First-principles data

Within GGA-PBEsol, HfTi2Si3O12 (P1) is found to have a formation energy of -3.00 eV per atom.
the rhombohedral AlGa2In2As5 (11-20) surface (R3m) (8.2 Å slab) was studied in PET-OMat-S (machine-learned potential), where its E_surf equals 0.49 J m⁻².
the orthorhombic GaNi2As (010) surface (Pmc2_1) (5.7 Å slab) was studied in GGA-PBEsol, where its calculated Eg equals 0.00 eV.
Within vdW-DF, orthorhombic Sn2SSe (Pmn2_1) is found to have a calculated direct gap Eg,dir of 1.219 eV.
monoclinic Ga4Al4SrBa (C2/m) was studied in GGA-PBE (remark: doubtful), where its energy of mixing ΔE_mix (reference states: BaSrGa8 and BaSrAl8, both in space group C2/m) equals -25.77 meV/atom.
Within GGA-PBEsol, monoclinic Cd2Zn2MgO5 (Cm) is found to have an electron effective mass m* of 0.11 m0.
Sn substituting for Al in calcite-type AlBO3 (R-3c) (1 in 8) was studied in GGA-PBEsol, where its calculated largest spacing between adjacent energy levels near the Fermi level equals 3.076 eV and its calculated energy gap between occupied and unoccupied states equals 0.252 eV.
Sn substituting for Bi in a sheet of Bi2Sb2S3Te3 (1 in 4) was studied in DFT-LDA (remark: doubtful), where its E_vac − EF equals 5.27 eV.
Within DFT-LDA, Te_I (next to 3 Pb) in rhombohedral SnPbI4 (R-3m) (6.25% Te doping) (remark: doubtful) is found to have a net μ_spin per cell of 0.000 Bohr magnetons and a max. atomic spin moment ms of 0.000 Bohr magnetons.
Within HSE, the zinc blende copper(I) chloride (110) surface (5.6 Å slab) is found to have a calculated Eg of 3.04 eV. As measured, bulk CuCl (F-43m) has a band gap of 3.4 eV.
A neutral W vacancy in WMoO2S2 (P-6m2) (24-atom cell) was studied in PBE+D3(BJ), where its electronic density of states near the Fermi level (within about 0.4 eV) equals 0.339 states/eV per atom.
Cd3SSe2 (I-4m2) was studied in GGA-PBEsol, where its calculated Eg equals 0.56 eV.
Within GGA-PBE, Ba_Sr in trigonal Al2SrSi2 (P-3m1) (sublattice concentration 1/6) is found to have an electronic density of states near the Fermi level (within about 0.4 eV) of 0.153 states/eV per atom.
the orthorhombic WTa (100) surface (Cmmm) (8.0 Å slab) was studied in GGA-PBEsol, where its E_vac − EF equals 4.10 eV.
Within GGA-PBEsol, trigonal ZnMnSe2 (P3m1) is found to have a magnetic moment per atom of 1.25 μB per atom.
rhombohedral Al2Ga3P5 (R3m) was studied in GGA-PBEsol, where its V/N equals 20.2 A^3/atom.
rhombohedral Al4GaPAs4 (R3m) was studied in GGA-PBE, where its calculated largest spacing between adjacent energy levels near the Fermi level equals 1.256 eV and its calculated energy gap between occupied and unoccupied states equals 1.256 eV.
Within EAM (force field), the CsCl-type PdMg (110) surface (6.8 Å slab) is found to have an E_surf of 0.86 J m⁻².
Within GGA-PBE, monoclinic MoWS4 (C2/m) (remark: doubtful: it includes the strain energy of another functional's geometry) is found to have a formation energy of -0.88 eV per atom.
orthorhombic Ti4Pb2CaBaO12 (Amm2) was studied in GGA-PBE (remark: doubtful), where its hole effective mass (harmonic mean over directions) equals 1.467 m0.
the tetragonal TiZrN2 (110) surface (P4/mmm) (4.4 Å slab) was studied in GGA-PBEsol, where its E_surf equals 1.55 J m⁻².
the trigonal Ti2ZrN3 (10-10) surface (P-3m1) (5.3 Å slab) was studied in GGA-PBEsol, where its electronic density of states near the Fermi level (within about 0.2 eV) equals 0.540 states/eV per atom.
monoclinic BiSbS3 (Cm) was studied in HSE06@PBE, where its calculated Eg equals 1.18 eV.
Within r2SCAN+rVV10, a nanosheet of monoclinic TiZr2HfSe8 (P2/m) (2-layer slab) is found to have an EA of 5.41 eV.